Simulation summary

| formula | symmetry | case | theory | remark | magnetization M [μB per atom] | experimental value |
|---|---|---|---|---|---|---|
| iron(II,III) sulfide (Fe$_3$S$_4$) | Fd$\bar{3}$m, cubic | - | PBEsol+SOC | doubtful | 0.26 | - |
| RhNi2Ag3 | P4/mmm | - | DFT (LDA) | - | 0.16 | - |
| Fe$_2$MnNZn | P4/mmm, tetragonal | biaxially strained by +2% in the (110) plane, cell otherwise fixed | DFT (LDA) | - | 0.93 | - |
| Heusler Co$_2$MnSi | - | biaxially strained by +1% in the (001) plane, cell otherwise fixed | DFT-HSE06 | - | 1.27 | unstrained Co2MnSi (L2_1 Heusler, Fm-3m): saturation moment per atom 1.25 μB |
| F$_3$IMn$_2$ | Cm, monoclinic | - | rVV10 | not the ground state | 1.67 | - |
| hexagonal CoGeMn | P6$_3$/mmc, hexagonal | - | DFT (LDA) | - | 0.85 | saturation moment per atom 0.9267 μB (hexagonal Ni2In-type, literature measurement) |
| FePt$_2$Sb | I4/mmm, tetragonal | fixed FeRh$_2$Sb cell | HSE12s | - | 0.94 | - |
| L12 FePd$_3$ | Pm$\bar{3}$m, cubic | 5 GPa | r2SCAN+SOC | - | 1.10 | FePd3 (Cu3Au type, Pm-3m) at ambient pressure: saturation moment per atom 1.06 μB (300 K) |